PBEsol+SOC predicts that BaMn₂Bi₂ in #139 (at 2 GPa) has a density of states within about 0.2 eV of the Fermi level of 0.156 states/eV per atom, a largest spin moment on one atom of 3.813 μB and a largest orbital moment on one atom, in size of 0.097 μB. As measured, BaMn2Bi2 (ThCr2Si2-type, I4/mmm) at ambient pressure has an ordered moment of 3.83 μB (single crystal, for Mn, 4 K, single-crystal neutron diffraction).